In3GaN4 (Pm), +1% biaxial strain in the (001) plane by PBEsol => atomic volume 14.6 Å^3/atom
trigonal NbSnSe2Te2 (P3m1, trigonal) by PBE+D3(BJ) => mass density 6.776 g cm⁻³, average distance from each atom to its closest neighbor 2.770 Å, unit cell dimension a 3.587 Å, c lattice constant 13.74 Å, average nearest-neighbor distance at the 6-coordinate Sn site 2.963 Å
trigonal Mg4SSe3 (P3m1, trigonal) by PBEsol => atomic volume 25.2 Å^3/atom
Ti6InSb (P-6m2), at 7.5 GPa by revTPSS => electronic density of states near the Fermi level (within about 0.2 eV) 1.017 states/eV per atom
orthorhombic ZnHgCdS3 (Imm2, orthorhombic), under +6.75% shear between [001] and [100] by revPBE => computed bandgap energy 0.87 eV
trigonal AlNiCo (P3m1, trigonal), biaxial ε_∥ = -2.25%, (10-10) plane by MACE-MPA-0 (machine-learned potential) => atomic volume 11.6 Å^3/atom
Mo2SeTe3 (Pm) by LDA => atomic volume 23.2 Å^3/atom
trigonal MoTaN2 (P-3m1, trigonal), ε_biax = +1.6% in the (10-10) plane, all other strains zero by PET-OMAD-S (machine-learned potential) => ΔE vs. the undeformed cell 13.33 meV/atom, average in-plane stress (tensile positive) 12.66 GPa
monoclinic AlInN2O8 (C2, monoclinic) by revPBE => computed E_g^dir 3.352 eV
orthorhombic Al2TaTi (Pmmm, orthorhombic), external pressure of 6 GPa by PBEsol => longest center-to-vertex distance in the Al coordination polyhedron 2.813 Å, volumetric change -3.778 %
tetragonal Nb2Se5 (I4/mmm, tetragonal), external pressure of 2 GPa by optB86b-vdW => computed bandgap energy 0.00 eV
chalcopyrite MgGeP2, at the lattice parameters of MgSiP2 by PBE => hole conductivity effective mass (directional harmonic mean) 0.285 m_e
BiHgSe2S, two-dimensional crystal by PW91 => m_e* 0.39 m_e
cubic MnTe2 (Pa-3, cubic), biaxial ε_∥ = +3%, (110) plane by PBE => electronic density of states near the Fermi level (within about 0.4 eV) 0.691 states/eV per atom, spin polarization ratio near the Fermi energy -15.09 %, largest single-site spin moment (m_max) 3.495 μ_B, average in-plane stress (tensile positive) 2.472 GPa; vs measured: unstrained MnTe2 (Pa-3): ordered moment = 4.28 μB (for Mn, 4 K, neutron diffraction)
MoW3S7Te, two-dimensional crystal, biaxially strained in plane by +2.4% by HSE06@PBE (remark: doubtful) => electron affinity (EA) 3.73 eV
monoclinic FeMnB8 (P2/m, monoclinic), uniaxial strain ∥ [001]: -3% by revPBE => net magnetic moment μ 0.04 μB per atom
tetragonal Co6MoTa (P4/mmm, tetragonal) by MACE-MPA-0 (machine-learned potential) => lowest Γ-point phonon frequency excluding acoustic modes (imaginary reported as negative) 116.5 cm⁻¹
rhombohedral SiRu (R-3m, rhombohedral) by LAK => computed bandgap energy 0.00 eV; vs measured: SiRu (P213): band gap = 0.26 eV (electrical transport)
trigonal TiSi3O8 (P3m1, trigonal) by PBEsol (remark: doubtful) => m_e* 4.38 m_e
FeMnP2S6, two-dimensional crystal by r2SCAN (remark: doubtful) => work function Φ 5.37 eV
monoclinic HfSSe (C2/m, monoclinic), external pressure of 6 GPa by PET-MAD-S 1.6+D3(BJ) (machine-learned potential) (remark: without LO-TO splitting) => top zone-centre optical mode 325 cm⁻¹
tetragonal HfZrPb2O6 (P4mm, tetragonal) by PBE => formation energy from the elements -2.51 eV per atom
orthorhombic WTiO5 (Pmn2_1, orthorhombic), biaxial ε_∥ = +1%, (001) plane by PBEsol => computed E_g^dir 1.466 eV
1T-SnS2 by PET-MAD-S 1.6+D3(BJ) (machine-learned potential) => atomic volume 22.9 Å^3/atom
beta-quartz SiO2, biaxial ε_∥ = +1.2%, (0001) plane by Tersoff (force field) => ΔE vs. the undeformed cell 1.343 meV/atom, average in-plane stress (tensile positive) 1.257 GPa
tetragonal AgIn2Sr (P4/mmm, tetragonal), uniaxial strain ∥ [100]: +3% by PBE => atomic volume 27.2 Å^3/atom
tetragonal AlIn4As5 (I-4m2, tetragonal), uniaxial strain ∥ [100]: -2.4% by r2SCAN => atomic volume 26.9 Å^3/atom
Ni2GeO4 (Fd-3m), +1.5% biaxial strain in the (001) plane by PBEsol+U => largest single-site spin moment (m_max) 1.677 μ_B; vs measured: unstrained Ni2GeO4 (spinel, Fd-3m): ordered moment = 2.2 μB (for Ni, neutron diffraction)
orthorhombic Pd2GeSi (Pmm2, orthorhombic) by PET-OMat-S (machine-learned potential) => atomic volume 16.9 Å^3/atom
AgCl (P63mc) by PBEsol => atomic volume 25.4 Å^3/atom; vs measured: AgCl (Fm-3m): volume = 21.33 Å³/atom (diffraction)
monoclinic CuAu2Co (C2/m, monoclinic), external pressure of 6 GPa by PBEsol => computed bandgap energy 0.00 eV
rhombohedral AlSbFe2O6 (R3, rhombohedral) by PBEsol => net magnetic moment μ 0.00 μB per atom